First-principles data

With MACE-MPA-0 (machine-learned potential), we obtain for a (11-20)-oriented ScAuIn surface (P-6m2, no. 187) (4.7 Å thick film) a surface energy σ of 0.82 J/m².

With PBEsol, we obtain for InN (I4/mmm, no. 139) (-2.4% biaxial strain in the (001) plane) a lattice constant a of 3.209 Å and a lattice parameter c of 4.736 Å.

With PBEsol, we obtain for Ti6V6Mn2Cu (Fmmm, no. 69) a bulk elastic modulus of 163 GPa.

Calculations on Co2NiPd5 (P2/m, no. 10) with mBEEF (remark: doubtful: it includes the strain energy of another functional's geometry) yield a mixing energy relative to CoNi3 and CoPd3 in the R-3m structure of 1.455 meV/atom.

Calculations on a (100)-oriented LaRhPdIn2 surface (P4/nmm, no. 129) (6.8 Å thick film) with PBEsol yield a mean density of states in a window of roughly ±0.2 eV centred on E_F of 0.671 states/eV per atom.

With PBEsol, we obtain for Co4NiVS8 (R3m, no. 160) a mean density of states in a window of roughly ±0.4 eV centred on E_F of 0.516 states/eV per atom, a spin polarisation in the vicinity of the Fermi level of -5.88 % and a maximum atom-resolved spin moment of 0.598 Bohr magnetons.

Calculations on the neutral point defect V_Cu (site 4 of 5) in AuCu7Sn8 (P2/m, no. 10) (supercell of 32 atoms) with HSE06 yield a mean density of states in a window of roughly ±0.4 eV centred on E_F of 0.288 states/eV per atom.

With r²SCAN, we obtain for a (010)-oriented Ga4N3As surface (Cm, no. 8) (6.7 Å thick film) an ionization potential of 5.41 eV.

With PBEsol, we obtain for the (11-20) surface of CaY2Te3 (P-3m1) (10.9 Å film) a calculated electronic band gap of 0.00 eV.

Calculations on PtNi2Si3 (R3m, no. 160) with SevenNet-l3i5 (machine-learned potential) (remark: without LO-TO splitting) yield a highest optical phonon frequency at Γ of 380 cm⁻¹.

With MS2, we obtain for SrVSbO6 (Cm, no. 8) a mean atomic volume of 14.0 Å^3/atom.

With HSE06, we obtain for the (11-20) surface of In2Al2NP3 (P3m1) (3.8 Å film) a calculated electronic band gap of 3.01 eV.

Calculations on CsNa2AgO2 (Fmmm, no. 69) with r²SCAN yield a photon energy at which the absorption coefficient reaches 10 μm⁻¹ of 3.260 eV, an optical reflectivity at a wavelength of 589 nm of 13.26 %, a 589 nm refractive index of 2.145, an imaginary refractive index (589 nm) of 0.000, a 193 nm refractive index of 1.097 and an imaginary refractive index (193 nm) of 1.324.

Calculations on Cr3Mn4 (I4/mmm, no. 139) with MEAM (force field) yield a mean atomic volume of 12.2 Å^3/atom.

With r2SCAN+rVV10, we obtain for a (11-20)-oriented MnFe2Ni surface (P3m1, no. 156) (6.1 Å thick film) (remark: doubtful: the cells may differ in a second way, such as a distortion that only some of them made, so their differences needn't come from the stated change) a work function Φ of 3.89 eV.

Calculations on a (001)-oriented ZrSnO4 surface (C2/c, no. 15) (5.7 Å thick film) with HSE06 yield a calculated electronic band gap of 3.41 eV.

With PBEsol, we obtain for GdBiO4 (P2_1/c, no. 14) an electron band mass of 0.39 m0.

With rVV10, we obtain for Bi substituting for S (site 2 of 2) in Hf2TaS4Se2 (P-3m1) (1 in 16) an energy of substitution of 3.40 eV.

Calculations on a (110)-oriented M-YTaO4 surface (4.7 Å thick film) with r2SCAN+rVV10 yield an electron affinity (EA) of 1.54 eV.

Calculations on a (110)-oriented MgSc3Pd2 surface (P4/mmm, no. 123) (11.9 Å thick film) with PBEsol yield a mean density of states in a window of roughly ±0.2 eV centred on E_F of 0.926 states/eV per atom.

With HSEsol, we obtain for the point defect Hf_W in W2Fe3Si (P6_3/mmc, no. 194) (Hf doping level: 25%) a mean density of states in a window of roughly ±0.4 eV centred on E_F of 0.402 states/eV per atom, a spin polarisation in the vicinity of the Fermi level of 40.94 %, a net magnetic moment of the simulation cell (spin only) of 14.31 Bohr magnetons and a maximum atom-resolved spin moment of 2.690 Bohr magnetons.

With HSE06, we obtain for AgBiOSe (P4/nmm, no. 129) a calculated widest DOS gap near the Fermi level E_F of 1.135 eV and a calculated ε(lowest unoccupied) − ε(highest occupied) of 1.135 eV. Measurements on it find a band gap of 0.95 eV (powder, diffuse reflectance).

Calculations on ScRu2Ge2 (I4/mmm, no. 139) with PBEsol yield an E_form of -0.51 eV atom⁻¹.

With PET-MAD-S 1.6 (machine-learned potential), we obtain for La2Pt6Zn (P-3m1, no. 164) an elastic stiffness constant C44 of 29.85 GPa, a ν_VRH of 0.360, a polycrystalline longitudinal elastic wave velocity v_l of 3.467 km s⁻¹, a transverse acoustic velocity v_T in polycrystalline form of 1.620 km s⁻¹ and a Debye temperature from elastic wave velocities of 202.9 K.